First-principles data

1. CdGaInSe2Te2 in C2: DFT (PBEsol) calculated minimum direct band gap 0.891 eV
2. K3SSc3Se2Te3 in Cm: r2SCAN meta-GGA (remark: doubtful) me* 0.70 m0
3. rhombohedral barium bismuth oxide, [0001] axis strained uniaxially by +0.8%: r2SCAN meta-GGA lowest zone-center optical phonon frequency (negative if imaginary) -35.54 cm⁻¹
4. NbNi in P4/mmm: r²SCAN+SOC V/N 14.0 Å³ per atom
5. K2RbBiF6 in R3, +3% biaxial strain in the (11-20) plane: HSE06+BSE ground-state direct-exciton binding energy 2.086 eV, lowest optically allowed excitonic transition energy 4.191 eV, refractive index n at 589 nm with electron-hole interaction 1.607
6. Hf2NTi in P63/mmc: MACE-MPA-0 (machine-learned potential) (remark: without LO-TO splitting) maximum zone-center phonon frequency (no LO-TO splitting) 438 cm⁻¹
7. NbNi4Ga in C2/m, -2% biaxial strain in the (010) plane: DFT (PBEsol) lowest zone-center optical phonon frequency (negative if imaginary) 128.8 cm⁻¹
8. AgGaSr in Imm2: DFT (PBEsol) B0 51 GPa
9. Sr2NiAuP2 in P-6m2: r2SCAN meta-GGA (remark: without LO-TO splitting) maximum zone-center phonon frequency (no LO-TO splitting) 306 cm⁻¹
10. L21 AlCu2Sc: DFT (PBEsol) V/N 14.4 Å³ per atom
11. Hg2MgO4Zn in P-1: r2SCAN meta-GGA V/N 13.1 Å³ per atom
12. NbRu4Ti3 in P4/mmm: r2SCAN meta-GGA DOS within ~0.2 eV of EF 0.432 states/eV per atom
13. Rb2CN2 in C2/m: PET-MAD-S 1.6 (machine-learned potential) heat of formation -0.60 eV per atom
14. omega-phase titanium, [1-100] axis strained uniaxially by +1.2%: spline MEAM (force field) V/N 17.3 Å³ per atom; vs measured: unstrained Ti (P63/mmc): volume = 17.66 Å³/atom (diffraction)
15. VTiMo2Te8 in Pmm2: rVV10 DOS within ~0.4 eV of EF 0.671 states/eV per atom, DOS spin polarization near EF -7.26 %, maximum local spin moment 0.755 μB
16. AuMg2GaO4 in I-42m: rSCAN (remark: doubtful: it includes the strain energy of another functional's geometry) heat of formation -1.99 eV per atom